According to GGA-PBEsol, AuVF6 in R-3 (remark: doubtful) has a mean electronic relative permittivity of 10.80 and a long-wavelength refractive index (mean over directions) of 3.286. At the GGA-PBEsol level, I₅RbZn₂ in C2, #5 shows a mean electronic relative permittivity of 4.010 and a long-wavelength refractive index (mean over directions) of 2.002. According to GGA-PBEsol, HgPb₂S₂Te in Cm, #8 (remark: doubtful) has a mean electronic relative permittivity of 16.77 and a long-wavelength refractive index (mean over directions) of 4.096. At the GGA-PBEsol level, AgAuCl₆Cs₂ in I4/mmm, #139 (+2.4% uniaxial strain along [001]) (remark: doubtful) shows a mean electronic relative permittivity of 9.218 and a long-wavelength refractive index (mean over directions) of 3.036. At the GGA-PBEsol level, BaClPSr in R3m, #160 (remark: doubtful) shows a mean electronic relative permittivity of 5.775 and a long-wavelength refractive index (mean over directions) of 2.403. At the GGA-PBEsol level, Al2ZnSnN4 in Pm (remark: doubtful) shows a mean electronic relative permittivity of 6.243 and a long-wavelength refractive index (mean over directions) of 2.499. At the AK13 level, RbCaSbI6 in P312 shows a mean electronic relative permittivity of 3.326, a long-wavelength refractive index (mean over directions) of 1.824 and a birefringence (extraordinary less ordinary index) of -0.164. At the GGA-PBEsol level, Sc2InSe4Cl in C2/m (remark: doubtful) shows a mean electronic relative permittivity of 13.65 and a long-wavelength refractive index (mean over directions) of 3.695. According to GGA-PBEsol, Li₂Lu₂PbPd₂Si in R3m, #160 (remark: doubtful) has a mean electronic relative permittivity of 23.15 and a long-wavelength refractive index (mean over directions) of 4.812. At the AM05 level, Ba₂O₆SbTl in R-3, #148 (remark: doubtful) shows a mean electronic relative permittivity of 6.112 and a long-wavelength refractive index (mean over directions) of 2.472. According to GGA-PBEsol, CdSnO3 in R-3c (remark: doubtful) has a mean electronic relative permittivity of 5.326 and a long-wavelength refractive index (mean over directions) of 2.308. At the GGA-PBEsol level, HgLiTe₂Tl in I-4m2, #119 (remark: doubtful) shows a mean electronic relative permittivity of 14.13 and a long-wavelength refractive index (mean over directions) of 3.759. At the PBEsol+D3(BJ) level, zinc-blende aluminum monophosphide shows a mean electronic relative permittivity of 8.344, a long-wavelength refractive index (mean over directions) of 2.889 and a birefringence (extraordinary less ordinary index) of 0.000. Experiment gives it an electronic permittivity of 7.54 and a refractive index of 3 (zincblende, at 500 nm). At the GGA-PBEsol level, HgSe₂Sn in I-42d, #122 (remark: doubtful) shows a mean electronic relative permittivity of 12.99 and a long-wavelength refractive index (mean over directions) of 3.604. At the GGA-PBEsol level, zinc-blende magnesium telluride (+1% biaxial strain in the (110) plane, other dimensions held) shows a mean electronic relative permittivity of 5.582 and a long-wavelength refractive index (mean over directions) of 2.362. At the r²SCAN level, BiCs₂I₆In in R3, #146 (remark: doubtful) shows a mean electronic relative permittivity of 6.764 and a long-wavelength refractive index (mean over directions) of 2.601. According to GGA-PBEsol, SSb₂Se₂ in Cc, #9 (remark: doubtful) has a mean electronic relative permittivity of 14.32 and a long-wavelength refractive index (mean over directions) of 3.784. According to GGA-PBEsol, C₂SiTi in P6₃mc, #186 (remark: doubtful) has a mean electronic relative permittivity of 13.06 and a long-wavelength refractive index (mean over directions) of 3.615. According to GGA-PBEsol, CsTlIn2ICl3 in Cm has a mean electronic relative permittivity of 5.125 and a long-wavelength refractive index (mean over directions) of 2.264. At the GGA-PBEsol level, Au2TiF6 in P-31m (remark: doubtful) shows a mean electronic relative permittivity of 5.618 and a long-wavelength refractive index (mean over directions) of 2.370. At the r²SCAN level, ordered GaP₀.₅As₀.₅ in Cm, #8 (+3% biaxial strain in the (010) plane) (remark: doubtful) shows a mean electronic relative permittivity of 10.97 and a long-wavelength refractive index (mean over directions) of 3.312. At the GGA-PBEsol level, Cl₈Hg₂K₂Pd in C2/m, #12 shows a mean electronic relative permittivity of 3.614 and a long-wavelength refractive index (mean over directions) of 1.901. At the GGA-PBEsol level, CdCs₂Sb₂Sr in P-4m2, #115 (remark: doubtful) shows a mean electronic relative permittivity of 8.631 and a long-wavelength refractive index (mean over directions) of 2.938. According to PBEsol+D3(BJ), stishovite (silicon(IV) oxide) in P4₂/mnm, #136 has a mean electronic relative permittivity of 3.482, a long-wavelength refractive index (mean over directions) of 1.866 and a birefringence (extraordinary less ordinary index) of 0.049. Experimentally, SiO2 (P42/mnm) has a refractive index of 1.799 (stishovite, at 589 nm, single value) and a size of the birefringence of 0.027 (stishovite, at 589 nm, uniaxial positive). Experimentally, SiO2 (amorphous) has an electronic permittivity of 2.25.